DFT results

Formula & Space group & Case & Functional & Remark & V/N [Å3/atom] & experimental value \\
\hline
AlRu$_2$Nb & Pm-3m, No. 221 & - & PET-OMat-S (machine-learned potential) & - & 14.9 & AlRu2Nb (Fm-3m): volume 14.43 Å³/atom (diffraction) \\
Fe$_4$Mo$_3$NbTi$_4$ & P2/m, No. 10 & at a pressure of 8 GPa & DFT (r2SCAN) & - & 14.1 & - \\
NbCu2 & I4/mmm & - & DFT-PBEsol & - & 13.4 & - \\
PtMnO$_3$ & R-3, No. 148 & - & MACE-MPA-0 (machine-learned potential) & - & 11.9 & - \\
In$_2$STe$_2$ & P2/m, No. 10 & - & r2SCAN+D3(BJ) & - & 28.3 & - \\
Si$_5$Ge$_3$Sn$_2$ & Cm, No. 8 & uniaxial strain ε = -1.5% along [001] & SevenNet-0 (machine-learned potential) & - & 23.8 & - \\
Hf$_2$PbSr$_3$O$_9$ & P-3m1, No. 164 & - & MS-PBEl & - & 14.5 & - \\
Ag$_3$CdTi$_4$Zr$_4$ & I4mm, No. 107 & - & rVV10 & - & 19.8 & - \\
CsNiIrCl6 & P312 & - & SevenNet-l3i5+D3(BJ) (machine-learned potential) & - & 28.0 & - \\
Co$_3$MnHf$_2$ & R-3m, No. 166 & -1% (0001) biaxial strain & DFT (LDA) & doubtful & 12.6 & - \\
B1 niobium carbide & - & -0.8% (110) biaxial strain & MEAM (force field) & - & 11.7 & unstrained NbC (Fm-3m): volume 11.16 Å³/atom (diffraction) \\
NiPd$_3$PtFe$_5$ & P4mm, No. 99 & -1.5% (100) biaxial strain & DFT-PBEsol & - & 12.5 & - \\